LDA run on Co4 Nb2 Si3 (P-3m1, #164) finished: frequency of the lowest Γ-point optical mode (negative values denote imaginary frequencies) = -172.6 cm⁻¹
LDA run on Cs2 H6 Si1 (Fm-3m, #225) finished: harmonic average of the effective mass of holes over crystal directions = 1.512 mₑ, arithmetic mean of the Voigt and Reuss shear moduli = 10.32 GPa, E_Hill = 27.01 GPa, C11 = 35.75 GPa, C12 = 17.40 GPa
LDA run on Pd1 Zn1 (Pmmn, #59) finished: cell volume per atom = 13.7 Å³ per atom [experimental value: Pd1 Zn1 (P4/mmm): volume 14.06 Å³/atom (diffraction)]
r2SCAN run on Fe1 Ga1 Mo2 N1 (P4/mmm, #123), in the Cr2FeGaN lattice finished: VRH Poisson's ratio = 0.287, longitudinal sound velocity v_l (polycrystalline) = 7.117 km/s, polycrystalline transverse sound velocity = 3.888 km/s, Θ_D (elastic) = 561.1 K
rSCAN run on B2 RhFe (Pm-3m), on the lattice of RhGa finished: mean density of states in a window of roughly ±0.2 eV centred on E_F = 0.882 states/eV per atom, avg. Fermi velocity v_F = 3.156 10⁵ m/s, DOS spin polarization near E_F = -82.72 %, maximum atom-resolved spin moment = 3.378 μ_B [experimental value: unstrained RhFe (CsCl type, Pm-3m): ordered moment 3.2 μB (for Fe, antiferromagnetic phase, neutron diffraction)]
PBEsol run on Fe5 Pd2 Pt2 (C2/m, #12) finished: mean density of states in a window of roughly ±0.2 eV centred on E_F = 0.894 states/eV per atom, DOS spin polarization near E_F = -51.41 %, maximum atom-resolved spin moment = 2.775 μ_B
LDA run on alpha-titanium, applied [0001]–[11-20] shear of +4.5% (remark: doubtful: the average over energy may be far from the value at the Fermi level itself, and can even change the other way) finished: mean density of states in a window of roughly ±0.2 eV centred on E_F = 1.229 states/eV per atom
M06-SX run on Cu1 In1 Pd1 Ta1 (F-43m, #216) finished: mean density of states in a window of roughly ±0.2 eV centred on E_F = 0.341 states/eV per atom, avg. Fermi velocity v_F = 6.525 10⁵ m/s
PBEsol+DMFT run on C3 Hf3 N2 Nb2 (I4/mmm, #139) finished: max. long-lived d moment (PM state) = 0.082 μ_B, largest instantaneous d-shell magnetic moment = 1.654 μ_B, quasiparticle mass renormalization = 1.035
r2SCAN run on Co3 Nb2 Ru1 (R-3m, #166), (0001) biaxial strain, ε_∥ = +3%, ε_⊥ = 0 finished: mean density of states in a window of roughly ±0.2 eV centred on E_F = 1.552 states/eV per atom, mean in-plane stress (negative in compression) = 15.13 GPa
HSE06 run on WPt2Se4STe (Cm) (remark: doubtful: it includes the strain energy of another functional's geometry) finished: ΔH_f = -0.27 eV atom⁻¹
PET-OMat-S (machine-learned potential) run on Ba2 In4 Ir1 Pt1 (Amm2, #38), ε_[010] = +1%, uniaxial finished: elastic strain energy = 0.204 meV atom⁻¹, uniaxial stress σ (positive in tension) = 0.294 GPa